Simulation summary

rVV10 predicts that ordered Cd$_{0.25}$Hg$_{0.75}$O (Pm, No. 6) (-1% isotropic strain within the (010) plane) (remark: without LO-TO splitting) has a highest phonon wavenumber at q = 0 (without LO–TO splitting) of 535 cm⁻¹.

DFT-r2SCAN predicts that Al$_{2}$VZr (I4/mmm, No. 139) (remark: without LO-TO splitting) has a highest phonon wavenumber at q = 0 (without LO–TO splitting) of 323 cm⁻¹.

DFT-HSE06 gives InRh$_{3}$ (Pm$\bar{3}$m, No. 221) (remark: without LO-TO splitting) a highest phonon wavenumber at q = 0 (without LO–TO splitting) of 226 cm⁻¹.

DFT-PBEsol predicts that CsRbO2 (Imm2) (remark: without LO-TO splitting) has a highest phonon wavenumber at q = 0 (without LO–TO splitting) of 836 cm⁻¹.

In the lab, In2O3 (cubic bixbyite, Ia-3) shows a highest zone-centre phonon of 636.2 cm⁻¹ (single crystal, 10 K, Raman spectroscopy). r2SCAN+D4 predicts that Rh2O3(II)-type indium sesquioxide (remark: without LO-TO splitting) has a highest phonon wavenumber at q = 0 (without LO–TO splitting) of 625 cm⁻¹.

DFT-PBEsol predicts that PbHfO3 (R3m) (at 5 GPa) (remark: without LO-TO splitting) has a highest phonon wavenumber at q = 0 (without LO–TO splitting) of 617 cm⁻¹.

DFT-PBEsol predicts that ZnAu2GeS4 (#121) (in the Ag2ZnGeS4 lattice) (remark: without LO-TO splitting) has a highest phonon wavenumber at q = 0 (without LO–TO splitting) of 345 cm⁻¹.

As measured, Si0.5Ge0.5 (diamond-type random alloy, Fd-3m) has a highest zone-centre phonon of 490 cm⁻¹ (film, 300 K, Raman scattering). DFT-r2SCAN predicts that ordered Si$_{0.5}$Ge$_{0.5}$ (Fmmm, No. 69) (P = 3 GPa) (remark: without LO-TO splitting) has a highest phonon wavenumber at q = 0 (without LO–TO splitting) of 520 cm⁻¹.

PET-MAD-S 1.6 (machine-learned potential) gives Co4ZrTaSi4 (Cmmm) (+0.8% biaxial strain in the (001) plane) (remark: without LO-TO splitting) a highest phonon wavenumber at q = 0 (without LO–TO splitting) of 537 cm⁻¹.

r2SCAN+D3(BJ) predicts that Sc2CF2 (R-3m) (+2.25% biaxial strain in the (0001) plane) (remark: without LO-TO splitting) has a highest phonon wavenumber at q = 0 (without LO–TO splitting) of 656 cm⁻¹.

r2SCAN+D3(BJ) predicts that Ga4Te3Se (Pm) (remark: without LO-TO splitting) has a highest phonon wavenumber at q = 0 (without LO–TO splitting) of 292 cm⁻¹.

DFT (LDA) predicts that cubic CaSiO3 perovskite (Pm-3m) (remark: without LO-TO splitting) has a highest phonon wavenumber at q = 0 (without LO–TO splitting) of 763 cm⁻¹.

DFT-PBEsol predicts that Ti4Ag3Hg (I4/mmm) (remark: without LO-TO splitting) has a highest phonon wavenumber at q = 0 (without LO–TO splitting) of 258 cm⁻¹.

DFT-PBEsol predicts that Sr$_{2}$BaSb$_{2}$ (P$\bar{3}$m1, No. 164) (remark: without LO-TO splitting) has a highest phonon wavenumber at q = 0 (without LO–TO splitting) of 127 cm⁻¹.

PET-OMat-S+D3(BJ) (machine-learned potential) gives PdHfBa$_{2}$O$_{6}$ (Fm$\bar{3}$m, No. 225) (remark: without LO-TO splitting) a highest phonon wavenumber at q = 0 (without LO–TO splitting) of 731 cm⁻¹.

SevenNet-0 (machine-learned potential) predicts that ordered HgSe$_{0.8}$Te$_{0.2}$ (R3m, No. 160) (-1.2% [0001] uniaxial strain) (remark: without LO-TO splitting) has a highest phonon wavenumber at q = 0 (without LO–TO splitting) of 159 cm⁻¹.

DFT-HSE06 predicts that HfTiMnNi (P4mm) (remark: without LO-TO splitting) has a highest phonon wavenumber at q = 0 (without LO–TO splitting) of 325 cm⁻¹.

DFT-r2SCAN predicts that Cu$_{3}$Li (Pm$\bar{3}$m, No. 221) (remark: without LO-TO splitting) has a highest phonon wavenumber at q = 0 (without LO–TO splitting) of 430 cm⁻¹.

HSE12 predicts that TaNi3 (Pm-3m) (remark: without LO-TO splitting) has a highest phonon wavenumber at q = 0 (without LO–TO splitting) of 244 cm⁻¹.

PET-OMat-S (machine-learned potential) gives Au$_{2}$Cs$_{3}$I (Immm, No. 71) (remark: without LO-TO splitting) a highest phonon wavenumber at q = 0 (without LO–TO splitting) of 70 cm⁻¹.

EAM (force field) predicts that Al$_{2}$Co$_{3}$W (P4/mmm, No. 123) (-1.5% isotropic strain within the (001) plane) (remark: doubtful: it relaxed to a cell whose proportions differ from the given one's by over 8%; without LO-TO splitting) has a highest phonon wavenumber at q = 0 (without LO–TO splitting) of 291 cm⁻¹.

DFT-r2SCAN predicts that ordered Zr$_{4}$Al$_{0.5}$In$_{0.5}$ (P4/m, No. 83) (remark: without LO-TO splitting) has a highest phonon wavenumber at q = 0 (without LO–TO splitting) of 282 cm⁻¹.

BEEF-vdW predicts that Al$_{2}$MgTe$_{4}$ (R$\bar{3}$m, No. 166) (remark: without LO-TO splitting) has a highest phonon wavenumber at q = 0 (without LO–TO splitting) of 385 cm⁻¹.

r2SCAN+D3(BJ) predicts that HfZn$_{3}$Mg$_{3}$O$_{8}$ (C2/m, No. 12) (remark: without LO-TO splitting) has a highest phonon wavenumber at q = 0 (without LO–TO splitting) of 680 cm⁻¹.

DFT-PBEsol predicts that Zn4Hg2Se2TeS3 (C2) (remark: without LO-TO splitting) has a highest phonon wavenumber at q = 0 (without LO–TO splitting) of 293 cm⁻¹.

HSE12 predicts that PtMgSrGe$_{2}$ (I$\bar{4}$m2, No. 119) (+2.25% isotropic strain within the (001) plane) (remark: without LO-TO splitting) has a highest phonon wavenumber at q = 0 (without LO–TO splitting) of 280 cm⁻¹.

DFT-PBEsol predicts that NbHf$_{2}$Si (P4/mmm, No. 123) (remark: without LO-TO splitting) has a highest phonon wavenumber at q = 0 (without LO–TO splitting) of 270 cm⁻¹.

MACE-MPA-0 (machine-learned potential) predicts that La4Pt4Bi3Sb (Imm2) (remark: without LO-TO splitting) has a highest phonon wavenumber at q = 0 (without LO–TO splitting) of 178 cm⁻¹.

DFT-HSE06 gives B19 RhMo (+2.4% [010] uniaxial strain) (remark: without LO-TO splitting) a highest phonon wavenumber at q = 0 (without LO–TO splitting) of 224 cm⁻¹.

DFT-r2SCAN gives Co7Al2 (P-3m1) (remark: without LO-TO splitting) a highest phonon wavenumber at q = 0 (without LO–TO splitting) of 362 cm⁻¹.

PET-OMat-S (machine-learned potential) gives CdZnPd$_{4}$Ca$_{4}$ (C2/m, No. 12) (remark: without LO-TO splitting) a highest phonon wavenumber at q = 0 (without LO–TO splitting) of 203 cm⁻¹.

DFT-r2SCAN gives Ga$_{3}$PSb$_{2}$ (P3m1, No. 156) (+3% [0001]/[11$\bar{2}$0] shear strain) (remark: without LO-TO splitting) a highest phonon wavenumber at q = 0 (without LO–TO splitting) of 345 cm⁻¹.